Calculated properties

Task: estimate the DFT (r2SCAN) result for ordered MoSi0.5Ge0.5 in Cmmm.
Answer: N(E) within ~0.2 eV of EF 0.783 states/eV per atom and Fermi velocity averaged over the Fermi surface 5.490 10⁵ m/s

Task: estimate the hybrid DFT (HSE06) result for BaF5La in C2/c.
Answer: V/N 17 A^3/atom

Q: What does PET-OMat-S (machine-learned potential) give for GaMn in P213 (remark: without LO-TO splitting)?
A: The top zone-centre optical mode is 263 cm⁻¹.

Task: estimate the DFT (PBEsol) result for Au2CdSn in Pm.
Answer: N(E) within ~0.2 eV of EF 0.316 states/eV per atom, Fermi velocity averaged over the Fermi surface 9.422 10⁵ m/s, Voigt–Reuss–Hill shear modulus 20.96 GPa, Hill-averaged Young's modulus 58.50 GPa, intraband plasma frequency ωp (isotropic average) 6.871 eV and ρ × λ (directional average) 11.57 10⁻¹⁶ Ω m²

Task: estimate the vdW-DF3-opt1 result for La2AuSb in P4/mmm.
Answer: formation enthalpy -0.9 eV per atom

Task: estimate the DFT (PBEsol) result for AgCl6CsFrIn in F-43m.
Answer: Voigt–Reuss–Hill shear modulus 11.97 GPa, Hill-averaged Young's modulus 31.95 GPa, frequency of the highest optical mode at Γ in the computed cell 272.0 cm⁻¹, mixing enthalpy with respect to Fm-3m Fr2AgInCl6 and Fm-3m Cs2AgInCl6 0.147 meV/atom, Poisson's ratio (Voigt–Reuss–Hill average) 0.335 and longitudinal wave speed cL in a polycrystal 3.214 km/s

Q: What does SG4 give for AuCuNNi2 in P4/mmm?
A: The V/N is 11 A^3/atom.

Q: What does DFT (PBEsol) give for RbKAg2Te2 in P-3m1?
A: The mh* (harmonic average over directions) is 0.112 m₀, the Voigt–Reuss–Hill shear modulus is 15.81 GPa, the Hill-averaged Young's modulus is 39.72 GPa, the elastic stiffness coefficient c11 is 76.89 GPa and the elastic stiffness coefficient c12 is 34.67 GPa.

Q: What does PET-OMat-S (machine-learned potential) give for AgGa2Ni2 in P-3m1?
A: The frequency of the lowest Γ-point optical mode (negative values denote imaginary frequencies) is 103.2 cm⁻¹.

As measured, CdS (F-43m) has a band gap of 2.4 eV (sphalerite).
Q: What does r2SCAN50 give for cubic CdS in F-43m?
A: The calculated lowest direct bandgap is 4.590 eV.

Task: estimate the DFT (r2SCAN) result for As2Bi2Pd4Zr3 in I-42m.
Answer: average electron effective mass 0.25 m₀

As measured, MgO3Si (enstatite, Pbca) has a formation enthalpy of -1545.1 kJ/mol (298 K).
Q: What does hybrid DFT (HSE06) give for MgO3Si in R32?
A: The formation enthalpy is -2.8 eV per atom.

Task: estimate the DFT (r2SCAN) result for ZrMnZn4 in F-43m (remark: without LO-TO splitting).
Answer: top zone-centre optical mode 312 cm⁻¹

Q: What does PET-OMAD-S (machine-learned potential) give for NO2SrV in Ima2 (remark: doubtful: it relaxed to a cell whose proportions differ from the given one's by over 8%)?
A: The frequency of the lowest Γ-point optical mode (negative values denote imaginary frequencies) is -403.8 cm⁻¹.

Task: estimate the rev-vdW-DF2 result for CdCsMgP2Rb in Pmm2 (remark: doubtful: it includes the strain energy of another functional's geometry).
Answer: mixing enthalpy with respect to P4mm CsRbMg2P2 and P4mm CsRbCd2P2 -6.690 meV/atom

Q: What does BLYP give for Ca2O3S3 in C2 (remark: doubtful)?
A: The average ε∞ is 5.968 and the orientationally averaged refractive index in the long-wavelength limit is 2.443.

Q: What does WC give for AlCr5 in P4/mmm (remark: doubtful)?
A: The N(E) within ~0.2 eV of EF is 0.249 states/eV per atom, the spin polarisation in the vicinity of the Fermi level is -43.78 % and the maximum spin magnetic moment on a single atom is 1.910 Bohr magnetons.

Task: estimate the hybrid DFT (HSE06) result for CNNbTi in Pmm2.
Answer: calculated band gap Eg 0.0 eV

Q: What does DFT (PBEsol) give for FePdNi4 in F-43m?
A: The elastic stiffness coefficient c44 is 106.4 GPa, the maximum spin magnetic moment on a single atom is 3.093 Bohr magnetons, the Poisson's ratio (Voigt–Reuss–Hill average) is 0.298, the longitudinal wave speed cL in a polycrystal is 5.919 km/s, the S-wave velocity of the polycrystalline material is 3.175 km/s and the Debye temperature from elastic constants is 467.2 K.

Task: estimate the WC result for CaNbOsGa in F-43m.
Answer: calculated lowest direct bandgap 0.756 eV

Task: estimate the DFT (r2SCAN) result for GaInSSe in R3m (remark: doubtful: the cell's symmetry or starting geometry may have kept it from a lower structure; without LO-TO splitting).
Answer: top zone-centre optical mode 236 cm⁻¹

Task: estimate the rMS-RPBEl result for Ca2MnN2 in C2/m.
Answer: maximum spin magnetic moment on a single atom 2.231 Bohr magnetons

Task: estimate the RPA@PBEsol result for IrPt in Pmma (remark: doubtful: it includes the strain energy of another functional's geometry).
Answer: formation enthalpy 0.2 eV per atom

Q: What does DFT (PBEsol) give for CdHgTe8Zn6 in P3m1?
A: The elastic stiffness coefficient c13 is 28.58 GPa, the elastic stiffness coefficient c33 is 91.53 GPa, the elastic stiffness coefficient c44 is 16.90 GPa, the Poisson's ratio (Voigt–Reuss–Hill average) is 0.312, the longitudinal wave speed cL in a polycrystal is 3.494 km/s and the S-wave velocity of the polycrystalline material is 1.826 km/s.

Q: What does r2SCAN+SOC give for B2GeP2Si3 in C2 (remark: doubtful: it includes the strain energy of another functional's geometry)?
A: The formation enthalpy is -0.2 eV per atom.

Task: estimate the DFT (PBEsol) result for AlHfIrRu in F-43m (remark: doubtful: the gap is so narrow that the bands may be crossed or inverted).
Answer: calculated band gap Eg 0.0 eV

Task: estimate the DFT (r2SCAN) result for Al2Ga3InP6 in P3m1.
Answer: average electron effective mass 0.20 m₀

Task: estimate the DFT (r2SCAN) result for Ru2AgCu3 in Amm2 (at 6 GPa).
Answer: frequency of the lowest Γ-point optical mode (negative values denote imaginary frequencies) 60.03 cm⁻¹

Task: estimate the DFT (LDA) result for CuCdInS3 in Cm.
Answer: B0 81 GPa

Q: What does OFR2 give for Hf2Mg2Pd in I4/mmm?
A: The formation enthalpy is -0.1 eV per atom.

Experimentally, unstrained BaGeZn (P63/mmc) has a volume of 27.68 Å³/atom (diffraction).
Q: What does DFT (r2SCAN) give for BaGeZn in P63/mmc (+1.6% biaxial strain in the (0001) plane)?
A: The V/N is 28 A^3/atom.

Q: What does DFT (r2SCAN) give for CuNbPdRu in Pmmm?
A: The N(E) within ~0.2 eV of EF is 0.260 states/eV per atom and the Fermi velocity averaged over the Fermi surface is 4.572 10⁵ m/s.